compound  symmetry  method  remark  result  observed
tetragonal strontium nickel molybdate  -  PBE0  -  largest atomic moment 1.72 μB; magnetisation 0.00 T; lead of parallel spins over the best other order -15 meV per magnetic atom  ordered moment = 1.92 μB (for Ni, 2 K, neutron powder diffraction)
Mn2NbS6  #12  r2SCAN+U+rVV10  the magnetic order is undecided  largest atomic moment 3.69 μB; magnetisation 0.45 T; size of the spin polarisation at Fermi level 69 %; lead of parallel spins over the best other order 1 meV per magnetic atom  -